Sc2Pd2Pb (P4/mbm), +3% biaxial strain in the (110) plane by HSE06 → volume 20.1 Å³/atom
MgGaB4 (P6/mmm) by mBEEF → volume 9.3 Å³/atom
Mg3Y2O6 (R3m, No. 160) by r²SCAN → volume 13.6 Å³/atom
BaSrP2O6 (Cm, No. 8) by GGA-PBEsol → volume 15.1 Å³/atom
6H-Ba3SrTa2O9, +1.6% biaxial strain in the (0001) plane by r²SCAN → volume 16.8 Å³/atom; vs lab value: unstrained Ba3SrTa2O9 (P63/m): volume = 16.35 Å³/atom (diffraction)
CdHgZn6Te8 (Cm, No. 8), +1.5% uniaxial strain along [010] by r²SCAN → volume 30.4 Å³/atom
Hg4SSeTe2 (I-4, No. 82), +2.4% biaxial strain in the (100) plane by MACE-MPA-0 (machine-learned potential) → volume 33.4 Å³/atom
AlGa3P2As2 (Cm, No. 8) by LDA → volume 21.3 Å³/atom